Computed values

We ran PBE on tetragonal Sr2Pd4As2SbP (space group P4mm) and found that its cell volume per atom is 21 Å³/atom.
When the trigonal Mo3CrN4 (10-10) surface (space group P-3m1) (film thickness 7.3 Å) is calculated with PBEsol (remark: doubtful), the density of states N(E) averaged over approximately E_F ± 0.2 eV is 0.710 states/eV per atom.
We ran PBEsol on a P_C center (next to 2 Nb and 4 Ta) in orthorhombic TaNbC2 (space group Pmm2) (site fraction 1/16) and found that its substitution energy E_sub is -0.5 eV.
We ran LDA on α-PtO2 (space group P-3m1) and found that its m_h* (harmonic average over directions) is 2.481 m₀.
When the tetragonal NaYAgIn (110) surface (space group P4mm) (film thickness 5.1 Å) is calculated with r2SCAN (remark: doubtful: it includes the strain energy of another functional's geometry), the E_surf is 0.6 J m⁻².
When the orthorhombic CaBi2 (010) surface (space group Cmcm) (film thickness 8.4 Å) is calculated with LDA, the work function Φ is 3.6 eV.
We ran r2SCAN on the omega-phase zirconium (0001) surface (film thickness 11.4 Å) and found that its E_surf is 2.2 J m⁻². Experimentally, Zr (α (hcp), P63/mmc) has a mean surface energy of 1.9 J/m².
When the bcc iron (001) surface (space group Im-3m) (film thickness 7.0 Å) is calculated with optB88-vdW, the theoretical band gap E_g is 0.0 eV. As measured, bulk Fe (Im-3m) has a band gap of 0 eV (a metal, no gap).
We ran PBEsol on a Ta_W center in cubic lithium tungstate (Li2WO4) (space group Fd-3m) (site fraction 1/4) and found that its M_tot per cell is 0.999 μ_B and its highest spin moment of any atom is 0.143 μ_B.
When an I_Se center in rhombohedral Pb2SSe (space group R-3m) (site fraction 1/7) is calculated with PBEsol (remark: doubtful: it includes the strain energy of another functional's geometry), the substitution energy E_sub is -0.1 eV.
We ran LDA on the trigonal MnFeNi (11-20) surface (space group P3m1) (film thickness 3.6 Å) (remark: doubtful: it includes the strain energy of another functional's geometry) and found that its E_surf is 3.7 J m⁻².
We ran MACE-MPA-0+D3(BJ) (machine-learned potential) on a neutral In_Ga center (next to 3 As and 1 Sb) in triclinic In3Ga3As4Sb2 (space group P1) (pure-element reservoirs, 24-atom supercell) and found that its defect formation enthalpy ΔH_f is 0.2 eV.
We ran LDA on orthorhombic BiCrS2Br2 (space group Pmm2) and found that its magnetic moment per atom is 0.5 μB per atom.
We ran PBE on a two-dimensional crystal of molybdenum trioxide-II (1 ML) and found that its electron affinity χ is 6.8 eV. Measurements on MoO3 (Pnma) find an electron affinity of 6.4 eV.
When the (010) surface of RbAgHfTe3 (space group P21/m) (8.3 Å film) is calculated with PBE, the electron affinity χ is 3.4 eV.
We ran PBE on a neutral Sb_As center (site 2 of 3) in triclinic In2Ga2As3Sb (space group P1) (pure-element reservoirs, 32-atom supercell) and found that its defect formation enthalpy ΔH_f is 0.4 eV.